AsTe3V3 (space group P63/m, no. 176) by DFT-r2SCAN -> largest atomic moment 1.66 μB, magnetisation 0.00 T, lead of parallel spins over the best other order -44 meV per magnetic atom
stannous bromide (space group P42/mnm, no. 136) by r2SCAN+rVV10 -> calculated least direct gap 1.94 eV; vs experiment: SnBr2 (Pnma): band gap = 3.4 eV (powder, 300 K, diffuse reflectance)
CrO4Zn2 (space group I-42d, no. 122) by r2SCAN+U -> formation energy -1.8 eV per atom
AuBi4Rh (space group Cm, no. 8) by DFT-r2SCAN -> bulk modulus 53 GPa
AlCo2Sc (space group Fm-3m, no. 225) by DFT-r2SCAN -> shear modulus 113 GPa, Young's modulus 276 GPa
Co2O8Sr3 (space group R-3m, no. 166) by r2SCAN+U -> formation energy -1.9 eV per atom
Na2NiRuO6 (space group P21/c) by r2SCAN+U -> volume 11 Å³ per atom
Ti2SiO5 (space group I41/amd) by r2SCAN+U -> largest atomic moment 0.63 μB, magnetisation 0.00 T, lead of parallel spins over the best other order -203 meV per magnetic atom
Li2MgO4Ti (space group I-4m2, no. 119) by DFT-r2SCAN -> volume 9 Å³ per atom
Ba3O6U (space group R-3, no. 148) by DFT-r2SCAN -> magnetic moment 0.0 μB per atom
CoFe2NPd (space group P4/mmm, no. 123) by DFT-r2SCAN -> volume 11 Å³ per atom
Hf2O6Sn (space group P42/mnm, no. 136) by DFT-r2SCAN -> magnetic moment 0.0 μB per atom
As6Cs3Fe4Mn2 (space group Immm, no. 71) by DFT-PBE -> volume 24 Å³ per atom
CePt2Si (space group Cmcm) by DFT-r2SCAN -> volume 20 Å³ per atom
BFO4S (space group Cc, no. 9), start: r²SCAN by G₀W₀@r2SCAN -> least direct gap by G0W0 from r2SCAN 11.02 eV, excess of the least direct gap over the band gap by G0W0 from r2SCAN 0.00 eV
thallium tantalum selenide (space group I-43m, no. 217) by DFT-r2SCAN -> volume 32 Å³ per atom